DFT results

GeTi in P4/mmm, No. 123 was studied in LDA, where its density of states within about 0.2 eV of the Fermi level equals 0.594 states/eV per atom. Ba2BiSbO6 in R-3 was studied in DD-RSH-CAM, where its theoretical band gap equals 3.72 eV. Within r2SCAN+rVV10, BS (boron monosulfide) in P-3m1, No. 164 is found to have a volume of 13.9 Å³/atom. Br2ClHK4 in P2/m, No. 10 (+1.5% biaxial strain parallel to (001)) was studied in PBEsol, where its volume equals 31.6 Å³/atom. Within LDA, Se3TeVW in P3m1, No. 156 is found to have a density of states within about 0.2 eV of the Fermi level of 0.447 states/eV per atom, a spin polarisation near the Fermi level of 0.74 % and a largest spin moment on one atom of 0.586 μB. Within HSE06, AsIn4P2Sb in I-4, No. 82 is found to have a lattice constant a of 6.118 Å, a lattice constant c of 12.18 Å, a density of 5.228 g/cm³, a mean distance to the nearest neighbour of 2.606 Å and a mean distance from In to its 4 nearest neighbours of 2.648 Å. CaCu4P2 in R-3m, No. 166 was studied in r2SCAN, where its density equals 5.743 g/cm³, its mean distance to the nearest neighbour equals 2.424 Å, its lattice constant a equals 3.993 Å, its lattice constant c equals 22.37 Å and its mean distance from the P site to its 4 nearest neighbours equals 2.330 Å. Ga5InRh4Ru2 in I4/mmm, No. 139 was studied in PET-OMat-S (machine-learned potential), where its bulk modulus equals 177 GPa. Within TM, TaInS2 in P-6m2 is found to have a volume of 20.3 Å³/atom. Al5Rh4Ru in P4/mmm, No. 123 was studied in LDA, where its volume equals 12.9 Å³/atom. CuGeRh2 in P4/mmm, No. 123 was studied in HSE06, where its volume equals 13.1 Å³/atom. Within PBEsol, GeSiSn in P3m1, No. 156 (-2% biaxial strain parallel to (0001)) is found to have a lowest optical phonon at the zone centre (negative if imaginary) of 42.37 cm⁻¹. Within r2SCAN, Mg5S3Se2 in Cm, No. 8 (+2.4% biaxial strain parallel to (001), zero out-of-plane strain) is found to have an energy relative to the unstrained cell of 10.29 meV/atom and a mean in-plane stress, positive in tension of 2.725 GPa. Within r2SCANh, CdClI in P3m1, No. 156 is found to have a theoretical band gap of 3.09 eV. Within r2SCAN, NbOsSb in F-43m, No. 216 is found to have an energy of formation of -0.42 eV/atom. Within r2SCAN+rVV10, CoCu2Sn2 in P3m1, No. 156 (pressure: 16 GPa) is found to have a volume of 14.5 Å³/atom. Within PBEsol, karrooite (magnesium dititanate) is found to have a lowest optical phonon at the zone centre (negative if imaginary) of 115.4 cm⁻¹, a mean lattice thermal conductivity at 300 K of 8.712 W/(m K) and a mean lattice thermal conductivity at 300 K with a single isotope of each element of 8.745 W/(m K). Within LDA, Al2AsP in P2_1/m, No. 11 is found to have a volume of 21.9 Å³/atom. AlB2-type TiB2 in P6/mmm (-1.2% biaxial strain in the (10-10) plane) was studied in PBEsol, where its volume equals 8.2 Å³/atom. In experiments on unstrained TiB2 (P6/mmm), the volume is 8.59 Å³/atom (diffraction). Within LDA, LuWO4 in Cmmm is found to have a density of states within about 0.2 eV of the Fermi level of 0.482 states/eV per atom. CsHNi in Cmcm, No. 63 was studied in PBEsol (remark: without LO-TO splitting), where its top optical phonon equals 1492 cm-1. Within LDA, MgIn2Se4 in I-4 is found to have a theoretical band gap of 1.19 eV. Ca5S3SeTe in Cm, No. 8 (same cell size and shape as Sr5SeS3Te) was studied in rev-vdW-DF2, where its theoretical band gap equals 2.26 eV. Within BEEF-vdW, Rh9Ta2Zr in P-3m1, No. 164 is found to have a volume of 15.2 Å³/atom. Ag2Al3La in P6/mmm, No. 191 was studied in LDA, where its volume equals 18.9 Å³/atom. Within BLYP, NaRhS2 in R-3m, No. 166 is found to have a theoretical smallest direct gap of 1.061 eV. BeLiO4V in I-4, No. 82 (+0.75% biaxial strain parallel to (100)) was studied in r2SCAN+D3(BJ)-ATM, where its theoretical smallest direct gap equals 4.061 eV. CaLaRu2Sn2 in P4mm was studied in HSE12s, where its density of states within about 0.2 eV of the Fermi level equals 0.442 states/eV per atom, its shear modulus (Hill average) equals 38.85 GPa, its Young's modulus (Hill average) equals 98.62 GPa, its elastic constant C11 equals 160.8 GPa, its elastic constant C12 equals 57.44 GPa and its elastic constant C13 equals 32.03 GPa. Within optB86b-vdW, MoAs (molybdenum monoarsenide) in P-6m2, No. 187 (under uniaxial strain of -3% in the [0001] direction, other dimensions fixed) is found to have a theoretical band gap of 0.00 eV. β-SeO2 in Pmc21 (+1.6% biaxial strain in the (001) plane) was studied in r2SCAN+D3(BJ) (remark: without LO-TO splitting), where its top optical phonon equals 936 cm-1. Within r2SCAN, ScY4N5 in I4/m (remark: doubtful) is found to have a mean electron mass of 0.22 m_e. Within HSE12, BaPbSe2 in R-3m, No. 166 is found to have a theoretical smallest direct gap of 2.488 eV.